SnIn2Te [I-42d, No. 122]
functional: QSGW
smallest direct gap from quasiparticle self-consistent GW: 0.32 eV

CuHg2AlTe4 [Pmn21]
functional: QSGW
smallest direct gap from quasiparticle self-consistent GW: 1.27 eV

calcium magnesium nitride [P-3m1, No. 164]
functional: QSGW
smallest direct gap from quasiparticle self-consistent GW: 4.47 eV
experiment: band gap = 3.2 eV (trigonal P-3m1, powder, 300 K, diffuse reflectance)

zirconium triselenide [P21/m, No. 11]
functional: QSGW
smallest direct gap from quasiparticle self-consistent GW: 1.42 eV

BiCaS2F [P4/nmm, No. 129]
functional: QSGW
smallest direct gap from quasiparticle self-consistent GW: 1.33 eV

Bi2YO4Cl [P4/mmm, No. 123]
functional: QSGW
smallest direct gap from quasiparticle self-consistent GW: 4.21 eV

scheelite-type barium tungstate [I41/a, No. 88]
functional: QSGW
smallest direct gap from quasiparticle self-consistent GW: 8.59 eV

ScAgSe2 [P-3m1, No. 164]
functional: QSGW
smallest direct gap from quasiparticle self-consistent GW: 2.53 eV

calcite-type aluminum orthoborate
functional: QSGW
smallest direct gap from quasiparticle self-consistent GW: 11.15 eV

wolframite indium niobate
functional: QSGW
smallest direct gap from quasiparticle self-consistent GW: 6.37 eV